DFT results

crystal; symmetry; case; theory; calculated smallest direct gap [eV]; experiment
ordered Mg0.5Zn0.5O; Cmmm; +1.6% biaxial strain in the (001) plane, other dimensions held; PBE+D3; 2.003; Mg0.5Zn0.5O (alloy, P63mc): band gap 4.5 eV (film)
ZnGa6SiN8; Pm; at 3 GPa; PBE0@PBE; 3.947; -
SbI3; P63; -1.2% uniaxial strain along [11-20]; r²SCAN+D3(BJ); 2.172; unstrained SbI3 (R-3): band gap 2.2 eV
CrO3 (chromium trioxide); Ama2; -; DFT-HSE06; 3.443; optical gap 2.0 eV (crystalline)
La2ScAlO6; P4/mmm; at 2 GPa; mBJ; 3.473; -
ScIn3N4; Pm-3m; -4.5% biaxial strain in the (001) plane; DFT-HSE06; 2.385; -
Na2GeO3 (sodium germanate); Cmc21; +2.25% biaxial strain in the (001) plane; GW (G₀W₀@PBEsol); 5.739; -
Sn2Ge3SiN8; Cm; -; HSE06@PBE; 2.333; -
HfSnS4; -; sheet, on the lattice of TiSnS4; HSEsol; 1.868; -
zinc-blende aluminum phosphide; F-43m; -4.5% uniaxial strain along [110], other dimensions held; r²SCAN+D3(BJ); 3.644; unstrained AlP (zincblende, F-43m): smallest direct gap 3.62 eV (300 K, excitonic gap, photoluminescence)
TiCl4 (titanium tetrachloride); P2/c; -; r²SCAN+D3(BJ); 2.784; -
ScBN2; R3m; -; GW (G₀W₀@PBE); 3.642; -
Zn3SeTe2; P63mc; -; WC; 0.437; -
GaAl2B3N6; Cm; -3% uniaxial strain along [100]; HSE06@PBE; 5.761; -
ordered W0.5Mo0.5O3; P4mm; -1% biaxial strain in the (001) plane; PBEsol0; 1.877; -
Li3SiC2; Imm2; -; HSE06@PBE; 1.989; -